Simulation summary

In experiments on unstrained CsCu2Br3 (Cmcm), the volume is 29.52 Å³/atom (diffraction).
Q: What does r2SCAN give for orthorhombic CsCu$_2$Br$_3$ (Cmcm) (uniaxially strained by -1% along [010])?
A: The mean atomic volume is 29.2 Å3/atom.

Q: What does LDA give for WMoSe3Te (P3m1)?
A: The theoretical energy band gap is 0.38 eV.

Q: What does LDA give for orthorhombic FeIr$_2$NbO$_8$ (Imm2)?
A: The enthalpy of formation is -1.85 eV atom⁻¹.

Measurements on AlGa2N3 (alloy, P63mc) find a band gap of 4.09 eV (film, photoluminescence peak).
Q: What does HSE06@PBE give for orthorhombic AlGa$_2$N$_3$ (Cmc2$_1$) (uniaxially strained by +3.6% along [010])?
A: The theoretical direct gap E$_g$,dir is 3.770 eV.

Q: What does LDA give for HfPtS4 (P2/m) (+0.75% biaxial strain in the (100) plane)?
A: The mean atomic volume is 19.3 Å3/atom.

Task: estimate the LDA result for tetragonal InSbSe$_2$ (I4/mcm) (remark: doubtful).
Answer: DOS within ~0.2 eV of E$_F$ 0.200 states/eV per atom

Task: estimate the rSCAN result for Sc2AlP3 (P-6m2).
Answer: DOS within ~0.2 eV of E$_F$ 0.159 states/eV per atom

Q: What does HSE06 give for a two-dimensional (2D) nanosheet of VPBr (strained +1% along both in-plane axes) (remark: doubtful: this k-mesh is coarse for a metal)?
A: The WF is 4.39 eV.

Q: What does r2SCAN give for monoclinic Ta$_5$NbN$_6$ (Cm) (ε$_{biax}$ = +0.5% in the (010) plane)?
A: The DOS within ~0.4 eV of E$_F$ is 0.102 states/eV per atom, the energy difference ΔE with respect to the unstrained lattice is 1.105 meV/atom and the mean in-plane stress σ$_∥$ (positive = tensile) is 3.433 GPa.

Experiment gives unstrained Fe (Im-3m) a volume of 11.64 Å³/atom (10 K, diffraction).
Task: estimate the PBEsol result for hcp Fe (P6$_3$/mmc) (ε$_{biax}$ = +0.5% in the (0001) plane).
Answer: mean atomic volume 9.9 Å3/atom

Task: estimate the rSCAN result for a 2D form of tungsten rhenium sulfide W2ReS6 (remark: doubtful: it includes the strain energy of another functional's geometry).
Answer: enthalpy of formation -0.72 eV atom⁻¹

Q: What does PBEsol give for tetragonal La$_3$Ti$_2$N$_3$O$_4$ (I$\bar{4}$m2)?
A: The mean atomic volume is 13.0 Å3/atom.